Calculated properties

r²SCAN+D3(BJ) run on InGaAlP3 (Imm2) finished: calculated smallest direct gap = 1.886 eV
PBE+SOC run on GaS (gallium monosulfide), 2D slab finished: calculated smallest direct gap = 2.922 eV
SCAN run on Au3TaS2Te2 (Cmm2), -1.6% biaxial strain in the (010) plane finished: calculated smallest direct gap = 1.232 eV
HSE06@PBE run on Rb3CsCl3I (Pm-3m), +1% uniaxial strain parallel to [110] finished: calculated smallest direct gap = 5.370 eV
GW (G₀W₀@PBE) run on ordered Si0.75Ge0.25O2 (C2), under +3.38% shear between [010] and [001] finished: calculated smallest direct gap = 8.051 eV
DFT-PBEsol run on Mg2CdZnO4 (Pm) finished: calculated smallest direct gap = 1.159 eV
PBE0@PBE run on stishovite (SiO2) (P42/mnm), +1.5% uniaxial strain along [110] finished: calculated smallest direct gap = 8.108 eV [measured: unstrained SiO2 (P42/mnm): optical gap = 8.75 eV (single crystal, 290 K, optical absorption threshold)]
GW (G₀W₀@PBE) run on SiCO4 (Cmmm), at 20 GPa finished: calculated smallest direct gap = 3.752 eV
HSEsol run on NaOH (caustic soda) (R3m), under +0.75% shear between [0001] and [11-20] finished: calculated smallest direct gap = 5.164 eV
revTPSS run on rock-salt lead monoselenide (Fm-3m), biaxial ε_∥ = -2%, (001) plane finished: calculated smallest direct gap = 0.204 eV [measured: unstrained PbSe (rocksalt, Fm-3m): smallest direct gap = 0.29 eV (300 K, direct)]
HSE06@PBE run on pyrite-type magnesium dioxide finished: calculated smallest direct gap = 6.211 eV [measured: MgO2 (Pa-3): optical gap = 4.41 eV (nanostructure, UV-Vis absorption)]
hybrid DFT (HSE06) run on InGaSe2, sheet finished: calculated smallest direct gap = 2.674 eV
DFT-PBEsol run on Sc3GaO6 (R3), at 20 GPa finished: calculated smallest direct gap = 4.334 eV
HSE06@PBE run on berlinite AlPO4 (P3121) finished: calculated smallest direct gap = 7.462 eV
HSE06@PBE run on MgZn2Te3 (P3m1) finished: calculated smallest direct gap = 2.118 eV
hybrid DFT (HSE06) run on SrTiO3 (strontium titanium trioxide) (P4mm) finished: calculated smallest direct gap = 3.674 eV [measured: SrTiO3 (cubic perovskite, Pm-3m): smallest direct gap = 3.75 eV (Γ-Γ)]
PBE+U run on cubic BaTiO3 (Pm-3m) finished: calculated smallest direct gap = 2.211 eV [measured: band gap = 3.41 eV (thermal gap from high-temperature equilibrium conductivity (above 600 C), conductivity minimum vs PO2)]
PBE0 run on 2H-copper indium oxide finished: calculated smallest direct gap = 3.081 eV
hybrid DFT (HSE06) run on LiLaHfTiO6 (F-43m) finished: calculated smallest direct gap = 3.945 eV
revPBE+D3(BJ) run on SiC (carborundum) (Pnnm) finished: calculated smallest direct gap = 1.885 eV [measured: SiC (3C, F-43m): smallest direct gap = 6.0 eV (298 K)]
revPBE+D3(BJ) run on SbSeS (C2/m) finished: calculated smallest direct gap = 0.769 eV
HSE06@PBE run on InGaO3 (R32), (0001) in-plane biaxial strain of -2.25%, no out-of-plane cell relaxation finished: calculated smallest direct gap = 3.385 eV [measured: unstrained InGaO3 (β-Ga2O3 type, C2/m): band gap = 3.3 eV (approximate)]
PBE0@PBE run on WZ gallium monoarsenide finished: calculated smallest direct gap = 1.482 eV [measured: GaAs (cubic, F-43m): band gap = 1.35 eV]
GLLB-SC run on Sr2Bi2O4BrCl (Amm2) finished: calculated smallest direct gap = 5.683 eV